[r2SCAN] Nb7Rh6 intermetallic in R-3m, (10-11) slab, 13.3 Å thick film: DOS within ~0.2 eV of EF = 1.038 states/eV per atom
[vdW-DF3-opt2] In10Sn4Bi intermetallic in I4/m, (100) slab, 11.2 Å thick film (remark: doubtful): DOS within ~0.2 eV of EF = 0.370 states/eV per atom
[HSE06] Pd3AuBi6Sb2 (palladium gold bismuth antimonide) in R-3, Ag(Au) defect, 1/4 substitution: substitutional energy = 0.58 eV
[mBEEF] IrBiP (iridium bismuth phosphide) in P2_1/c, (001) slab, 5.9 Å thick film (remark: doubtful: it includes the strain energy of another functional's geometry): γ_surf = 1.10 J/m2
[r2SCAN] Ti2Ru3Ga intermetallic in P4/mmm: formation energy per atom = -0.74 eV per atom
[HSE06] La4HfAs5 (lanthanum hafnium arsenide) in I4, (100) slab, 18.8 Å thick film (remark: doubtful: it includes the strain energy of another functional's geometry): γ_surf = 0.92 J/m2
[r2SCAN] Ag5PS4Cl2 in Cm, neutral Ag interstitial, 36-atom cell: calculated max. energy gap near EF = 1.458 eV, calculated HOMO-LUMO energy gap ΔEHL = 0.000 eV [lab value: undoped Ag5PS4Cl2 (Amm2): optical gap = 2.71 eV (at room temperature, by diffuse reflectance)]
[r2SCAN] SrZnBiH (strontium zinc bismuth hydride) in P3m1, (11-20) slab, 9.0 Å thick film: γ_surf = 0.56 J/m2
[r2SCAN] K2NaGaAs2 (potassium sodium gallium arsenide), (010)-oriented film, slab thickness of about 7 Å: conduction band minimum below the vacuum level = 1.09 eV
[MS-B86bl] Ir4Si5 (iridium silicide) in P2_1/m, Sb(Ir) defect (next to 3 Ir and 7 Si), 1/16 substitution (remark: doubtful: it includes the strain energy of another functional's geometry): substitutional energy = 4.65 eV
[r²SCAN+rVV10] Si8C7Ge in F-43m, neutral C interstitial, 64-atom cell, from the pure elements: E_form = 4.11 eV
[WC] CrCuAl intermetallic in P4/nmm, Zn(Al) defect, 1/8 substitution (remark: doubtful: it includes the strain energy of another functional's geometry): substitutional energy = 0.54 eV